Calculated properties

Task: estimate the HSE06 hybrid DFT result for silver tetracyanoborate (P-43m).
Answer: average volume per atom 19.3 Å³ per atom

Q: What does r2SCAN meta-GGA give for BaSr$_{2}$CaHf$_{2}$Ti$_{2}$O$_{12}$ (R3m)?
A: The average volume per atom is 13.1 Å³ per atom.

Task: estimate the r²SCAN+D3(BJ) result for Au$_{2}$GeSe$_{3}$ (Cmc2$_{1}$).
Answer: average volume per atom 25.6 Å³ per atom

Task: estimate the r2SCAN meta-GGA result for Ga$_{4}$NP$_{2}$Sb (Pmm2).
Answer: average volume per atom 19.6 Å³ per atom

Task: estimate the DFT (PBEsol) result for TiSn$_{3}$S$_{8}$ (R-3m).
Answer: average volume per atom 22.2 Å³ per atom

Task: estimate the r²SCAN+SOC result for Ti$_{2}$TaC (P6$_{3}$/mmc).
Answer: average volume per atom 14.3 Å³ per atom

Q: What does DFT (PBEsol) give for Mg$_{4}$Au$_{3}$Pb (R-3m)?
A: The average volume per atom is 19.0 Å³ per atom.

Task: estimate the rVV10 result for CH$_{3}$F$_{2}$NOS (P-1) (at 1 GPa).
Answer: average volume per atom 10.4 Å³ per atom

Q: What does GAM give for UPtGa (P-62m) (remark: doubtful)?
A: The average volume per atom is 20.6 Å³ per atom.

Task: estimate the PET-OMat-S (machine-learned potential) result for Ag$_{2}$Cu$_{3}$CoSn$_{2}$ (Pm) (at 8 GPa).
Answer: average volume per atom 14.8 Å³ per atom

Q: What does DFT (PBEsol) give for CsLiInBi (R3m)?
A: The average volume per atom is 36.1 Å³ per atom.

Task: estimate the r2SCAN meta-GGA result for Pb2SnZnTe4 (P4/mmm) (at 2 GPa).
Answer: average volume per atom 30.5 Å³ per atom

Task: estimate the TM result for TlPtBiO6 (P312).
Answer: average volume per atom 13.3 Å³ per atom

Q: What does SevenNet-l3i5 (machine-learned potential) give for Ca$_{2}$Nb$_{2}$SnGe (Cmcm) (+0.5% uniaxial strain along [010])?
A: The average volume per atom is 23.6 Å³ per atom.

Task: estimate the DFT (PBEsol) result for Mn$_{3}$AlTe$_{6}$ (Pm) (at 4.5 GPa).
Answer: average volume per atom 23.0 Å³ per atom

Q: What does MEAM (force field) give for NiCu (P3m1) (at 2 GPa)?
A: The average volume per atom is 11.2 Å³ per atom.

Task: estimate the BEEF-vdW result for Pd$_{3}$CuO (Pm-3m).
Answer: average volume per atom 14.8 Å³ per atom

Q: What does rev-vdW-DF2 give for WMo$_{3}$SSe$_{7}$ (Pm)?
A: The average volume per atom is 20.2 Å³ per atom.

Task: estimate the DFT (PBEsol) result for Au$_{2}$AsBi (I-42d).
Answer: average volume per atom 24.3 Å³ per atom

Task: estimate the SevenNet-l3i5 (machine-learned potential) result for Sr$_{3}$HfMn$_{2}$O$_{9}$ (P-3m1).
Answer: average volume per atom 12.4 Å³ per atom

As measured, C26H28N4O2 (P21/c) at ambient pressure has a volume of 9.32 Å³/atom (243 K, diffraction).
Q: What does r²SCAN+D3(BJ) give for C$_{26}$H$_{28}$N$_{4}$O$_{2}$ (P2$_{1}$/c) (at 0.5 GPa) (remark: doubtful: the cell isn't fully relaxed)?
A: The average volume per atom is 8.5 Å³ per atom.

Task: estimate the DFT (PBEsol) result for Mo$_{3}$Co$_{2}$NiSi$_{3}$ (P3m1) (-2% uniaxial strain along [1-100]).
Answer: average volume per atom 13.9 Å³ per atom

Q: What does rVV10 give for C$_{7}$H$_{8}$N$_{4}$Te (P2$_{1}$) (at 3 GPa)?
A: The average volume per atom is 9.1 Å³ per atom.

Q: What does HSE06+D3 give for C3BrN (P21/m) (at 3 GPa)?
A: The average volume per atom is 16.3 Å³ per atom.